With DFT-PBE, we obtain for Hf₄CN₃ (C2/m, No. 12) (input structure: variant 2 in space group C2/m) a DOS within ~0.4 eV of E_F of 0.248 states/eV per atom.
With DFT-HSE06, we obtain for Co₃Al₂GeO₈ (Imm2, No. 44) (-2.25% strain along the [100] axis, no transverse cell relaxation) a largest on-site spin moment of 2.494 μ_B.
Calculations on Bi₂RuAlO₆ (P4/mmm, No. 123) with DFT-PBE (remark: doubtful: it includes the strain energy of another functional's geometry) yield a formation energy of -1.37 eV per atom.
With DFT-PBE, we obtain for HfZrO4 (Pmmn) (+1% uniaxial strain along [100]) a length of lattice vector a of 3.641 Å, a lattice parameter b of 3.584 Å, a cell parameter along the c axis of 10.50 Å, a theoretical density of 8.087 g/cm³, an average nearest-neighbor distance ⟨d_NN⟩ of 2.071 Å and a shortest Hf nearest-neighbour distance of 2.062 Å.
With DFT-PBE, we obtain for Y₃Sc₂GaN₆ (P3m1, No. 156) a theoretical band-gap energy of 0.37 eV.
With DFT-r2SCAN, we obtain for NiAl₅ (C2/m, No. 12) (+4.5% (001) biaxial strain) an average volume per atom of 15.2 Å3/atom.
With DFT-PBE, we obtain for titanium orthosilicate (I4̄, No. 82) (remark: without LO-TO splitting) a highest-frequency Γ mode without LO–TO splitting of 1054 cm^-1.
With PBE+D3(BJ), we obtain for sodium sulphate-V a theoretical band-gap energy of 5.51 eV.
With GFN1-xTB (tight binding), we obtain for W₂S₃Se (P6̄m2, No. 187) an average volume per atom of 17.4 Å3/atom.
Calculations on Ge4SSe2Te (Pm) (-1% uniaxial strain along [010]) with DFT (LDA) (remark: doubtful) yield an effective mass of electrons of 0.24 m0.
Calculations on NbW (P21/m) (at 12 GPa) with DFT-PBE yield a theoretical density of 14.21 g/cm³, an average nearest-neighbor distance ⟨d_NN⟩ of 2.743 Å and a smallest separation between any tungsten atom and another atom of 2.741 Å.
With DFT-PBE, we obtain for RbK5I6 (C2/m) a theoretical minimum direct band gap of 4.007 eV.
With LAK, we obtain for Ga5AlN6 (P31m) a theoretical minimum direct band gap of 2.923 eV.
In the lab, MgF2 (P42/mnm) shows a band gap of 12.4 eV (reflectance). With GW (G₀W₀@PBE), we obtain for sellaite (magnesium fluoride) a theoretical band-gap energy of 11.12 eV.
With DFT-PBE, we obtain for Cu₂ScAlO₄ (C2/m, No. 12) (remark: without LO-TO splitting) a highest-frequency Γ mode without LO–TO splitting of 694 cm^-1.
Calculations on TiNiCuAl (P4mm, No. 99) with EAM (force field) (remark: doubtful: it relaxed to a cell whose proportions differ from the given one's by over 8%) yield an average volume per atom of 14.4 Å3/atom.
Calculations on lanthanum yttrium oxide (P3m1, No. 156) (-0.75% uniaxial strain parallel to [0001]) with DFT-PBEsol (remark: doubtful) yield a hole conductivity effective mass (directional harmonic mean) of 1.128 m0.
With rev-vdW-DF2, we obtain for SnMoSe₄ (P6̄m2, No. 187) (-2% (0001) biaxial strain) a length of lattice vector a of 3.451 Å, a cell parameter along the c axis of 13.09 Å, a theoretical density of 6.522 g/cm³, an average nearest-neighbor distance ⟨d_NN⟩ of 2.648 Å, a shortest Sn nearest-neighbour distance of 2.723 Å and a longest Sn bond length in the first coordination shell of 2.723 Å.
Calculations on TiV₃O₈ (P2/m, No. 10) (-2.25% (001) biaxial strain) with DFT-PBEsol yield a longest V bond length in the first coordination shell of 1.961 Å and a strain along the (001) plane normal of 2.622 %.
Calculations on B₂NP (P3m1, No. 156) with RPBE yield an effective mass of electrons of 0.43 m0.
With DFT-PBEsol, we obtain for ScBr₂ (Fm3̄m, No. 225) a theoretical density of 4.584 g/cm³, an average nearest-neighbor distance ⟨d_NN⟩ of 2.888 Å, a length of lattice vector a of 6.670 Å and a mean distance between the bromine site and the 4 closest atoms of 2.888 Å.
Calculations on LiCr₂InF₈ (I422, No. 97) (-1.2% (001) biaxial strain) with DFT-PBE yield an average volume per atom of 12.0 Å3/atom.
With PBEsol+D3, we obtain for K3RbSeTe4 (Ima2) (remark: doubtful) a hole conductivity effective mass (directional harmonic mean) of 4.553 m0.
Calculations on CaPb₃S₂Se₂ (R3̄m, No. 166) with PET-OMAD-S (machine-learned potential) yield a Voigt–Reuss–Hill shear modulus of 26.17 GPa, an E_Hill of 67.03 GPa, a c11 of 83.50 GPa, a c12 of 27.28 GPa, a c13 of 41.28 GPa and a c33 of 72.21 GPa.